First-principles data

According to rev-vdW-DF2, SnS (Cmc21) (at 2 GPa) has a volume of 23.3 Å³ per atom. When SnS (Pnma) at ambient pressure is measured, the volume is 24.31 Å³/atom (diffraction).
At the r2SCAN+D3(BJ) level, C₂HgN₂S₂ (#12) (pressure: 1.5 GPa) shows a volume of 18.0 Å³ per atom. Experimentally, C2HgN2S2 (C2/m) at ambient pressure has a volume of 20.12 Å³/atom (diffraction).
At the PET-OMAD-S (machine-learned potential) level, GaIn₃P₃Sb (#25) shows a volume of 25.9 Å³ per atom.
According to PET-OMat-S+D3(BJ) (machine-learned potential), Ca₂NBr (#166) has a volume of 19.9 Å³ per atom.
At the PET-OMAD-S (machine-learned potential) level, In2AlN3 (P3m1) (at 5 GPa) shows a volume of 13.4 Å³ per atom.
According to SOGGA, BiAuCa₂ (#225) (-1.5% equibiaxial strain in (001)) has a volume of 25.4 Å³ per atom.
According to DFT-PBEsol, Zn₂Cd₂MgO₅ (#160) (+2% equibiaxial strain in (101̄0)) has a volume of 13.6 Å³ per atom.
According to DFT-PBEsol, B₆PAs₃Sb₂ (#156) has a volume of 14.6 Å³ per atom.